Calculated properties

Task: estimate the DFT-LDA result for Al₆P₅As in P4̄m2.
Answer: theoretical smallest direct gap 1.391 eV

Q: What does optB88-vdW give for ZrAuGaSn in P-1?
A: The density of states within about 0.4 eV of the Fermi level is 0.433 states/eV per atom.

Q: What does DFT-LDA give for the copper silver gallium selenide CuAgGa₂Se₄ in I4̄?
A: The energy of mixing from CuGaSe2 and AgGaSe2 in the I-42d structure is 7.476 meV/atom.

Q: What does DFT (PBEsol) give for Au₂SiSe₃ in Imm2?
A: The density of states within about 0.2 eV of the Fermi level is 0.283 states/eV per atom.

Q: What does LDA+SOC give for the Zr-Co-Sn compound ZrCo₄Sn in F4̄3m?
A: The density of states within about 0.2 eV of the Fermi level is 1.571 states/eV per atom, the largest spin moment on one atom is 0.722 μB and the largest orbital moment on one atom, in size is 0.059 μB.

Task: estimate the r2SCAN+rVV10 result for Al₂Si₂TeS in P2/m.
Answer: energy of formation -0.50 eV/atom

Task: estimate the r2SCAN meta-GGA result for RuCu2Al4 in I4/mmm.
Answer: density 5.518 g/cm³, mean distance to the nearest neighbour 2.547 Å, lattice constant a 5.682 Å, lattice constant c 6.264 Å and mean distance from the Ru site to its 8 nearest neighbours 2.547 Å

Q: What does SevenNet-0 (machine-learned potential) give for EuGe2-type BaSi₂ (under biaxial strain of +0.75% in the (101̄0) plane) (remark: without LO-TO splitting)?
A: The top optical phonon is 266 cm-1.
Experimentally, BaSi2 (orthorhombic, Pnma) has a highest zone-centre phonon of 486 cm⁻¹ (film, Raman microscopy).

Task: estimate the DFT (PBEsol) result for the Mn-Pb compound Mn₅Pb in Cmmm.
Answer: volume 12.7 Å³/atom

Q: What does AM05 give for the strontium vanadium bismuth oxide Sr₃VBiO₈ in R3m?
A: The energy of formation is -2.32 eV/atom.

Task: estimate the HISS result for the Mg-Li-Ni compound Mg₂LiNi in P4/mmm.
Answer: density of states within about 0.2 eV of the Fermi level 0.416 states/eV per atom

Q: What does SevenNet-0 (machine-learned potential) give for Ta5Mo3 in Cmmm?
A: The bulk modulus is 216 GPa.